1. Mo₄SSe₄Te₃ (Cm, No. 8), neutral point defect Mo_Te (site 1 of 3), 24-site supercell: rVV10 calculated widest gap in the density of states around EF 0.210 eV, calculated E_LUMO − E_HOMO 0.000 eV
2. NbTaO₅ (C2, No. 5), point defect Cl_O (site 1 of 6), 1 out of 20: HSE06 (remark: doubtful: a missing or small moment may come from starting with too little spin, or none) calculated widest gap in the density of states around EF 3.853 eV, calculated E_LUMO − E_HOMO 0.000 eV
3. Hg₅CdTe₆ (Pm, No. 6), neutral point defect Cd_Hg (site 2 of 5), 24-site supercell: HSE06 calculated widest gap in the density of states around EF 0.234 eV, calculated E_LUMO − E_HOMO 0.234 eV
4. CuRbO (I4/mmm, No. 139): EV93 calculated widest gap in the density of states around EF 1.406 eV, calculated E_LUMO − E_HOMO 1.406 eV
5. SnNaF₂Cl (P2₁/m, No. 11), neutral point defect V_Cl, 30-site supercell: r2SCAN+D3(BJ)-ATM calculated widest gap in the density of states around EF 1.992 eV, calculated E_LUMO − E_HOMO 1.100 eV
6. Ga₂SeTe₂ (Cm, No. 8), point defect Sb_Te, 1 out of 14: rSCAN calculated widest gap in the density of states around EF 1.400 eV, calculated E_LUMO − E_HOMO 0.000 eV; vs experiment: undoped Ga2SeTe2 (defect zincblende, vacancies without long-range order, F-43m): band gap = 1.27 eV (optical transmission and reflectance)
7. AgBa₈As₅ (I-4, No. 82): MS0 calculated widest gap in the density of states around EF 1.209 eV, calculated E_LUMO − E_HOMO 1.209 eV
8. alpha-uranium trioxide (P-3m1, No. 164), neutral point defect V_U, 36-site supercell: PBEsol+SOC calculated widest gap in the density of states around EF 0.650 eV, calculated E_LUMO − E_HOMO 0.408 eV; vs experiment: UO3 (P-3m1): band gap = 2.26 eV (film, UV-vis spectroscopy)